{"formula": "monoclinic ZrNb2VN4", "sg": "P2/m", "case": "collinear AFM, moments changing sign from one (001) plane to the next", "xc": "PBEsol", "remark": "doubtful: the cells may be in different spin or electronic states, so their differences needn't come from the stated change", "atomic volume [Å3/atom]": 10.3}
{"formula": "orthorhombic Ag5Pd3Al", "sg": "Imm2", "case": "(010) biaxial strain, ε = +2.4%", "xc": "PBEsol", "DOS within ~0.2 eV of EF [states/eV per atom]": 0.319, "elastic strain energy [meV per atom]": 10.61, "average in-plane stress (tensile positive) [GPa]": 4.574}
{"formula": "Ba2ZnO2Cl2", "sg": "C2/m", "xc": "SevenNet-l3i5 (machine-learned potential)", "formation energy per atom [eV/atom]": -2.28}
{"formula": "orthorhombic RbCuMgS2", "sg": "Cmme", "xc": "HSE06", "atomic volume [Å3/atom]": 24.8}
{"formula": "monoclinic Sr2RuAuZn6", "sg": "C2/m", "xc": "PBEsol", "atomic volume [Å3/atom]": 21.7}
{"formula": "Sn6PdSe2", "sg": "P-62m", "xc": "PBEsol", "DOS within ~0.2 eV of EF [states/eV per atom]": 0.428}
{"formula": "trigonal PbCd2Se2Te", "sg": "P3m1", "xc": "r²SCAN", "remark": "doubtful", "nearest-neighbor distance averaged over all atoms [angstrom]": 2.929, "lattice parameter c [angstrom]": 10.39}
{"formula": "monoclinic Mg2Hf2Pt4SbAs3", "sg": "C2", "case": "(001) biaxial strain, ε = -1.6%", "xc": "PBEsol", "atomic volume [Å3/atom]": 19.1}
{"formula": "trigonal Li2V2Se3S", "sg": "P3m1", "case": "fixed Li2Nb2Se3S cell", "xc": "PBEsol", "remark": "doubtful: the gap is so narrow that the bands may be crossed or inverted", "calculated Eg^dir [eV]": 0.360}
{"formula": "monoclinic Ge3Si", "sg": "P2_1/m", "case": "(001) biaxial strain, ε = -1%", "xc": "PBEsol", "calculated band-gap energy [eV]": 0.00}
{"formula": "Cs2CaZn2S4", "sg": "C2/m", "xc": "HSE06", "atomic volume [Å3/atom]": 27.0}
{"formula": "rhombohedral Cs4CdAs2", "sg": "R-3m", "xc": "HSE06", "calculated Eg^dir [eV]": 1.390, "orientationally averaged effective hole mass (harmonic average) [m_0]": 1.310, "G_VRH [GPa]": 5.28, "Young's modulus E in the Hill approximation [GPa]": 13.80, "elastic stiffness constant C11 [GPa]": 20.12, "elastic stiffness constant C12 [GPa]": 8.10}
{"formula": "A15 V3Pt", "sg": "Pm-3n", "case": "-1% biaxial strain in the (001) plane", "lab value": "unstrained V3Pt (Pm-3n): volume = 13.95 Å³/atom (diffraction)", "xc": "MEAM (force field)", "atomic volume [Å3/atom]": 13.9}
{"formula": "ZnTiF6", "sg": "Fm-3m", "case": "at 8 GPa", "xc": "evGW0@r²SCAN", "calculated band-gap energy [eV]": 10.19}
{"formula": "V2PdAu", "sg": "P4/mmm", "xc": "PET-OMat-S (machine-learned potential)", "formation energy per atom [eV/atom]": -0.09}
{"formula": "A15 Nb3Sn", "sg": "Pm-3n", "case": "-2% biaxial strain in the (110) plane", "xc": "r²SCAN-L", "remark": "doubtful: the cells may differ in a second way, such as a distortion that only some of them made, so their differences needn't come from the stated change", "DOS within ~0.2 eV of EF [states/eV per atom]": 1.234}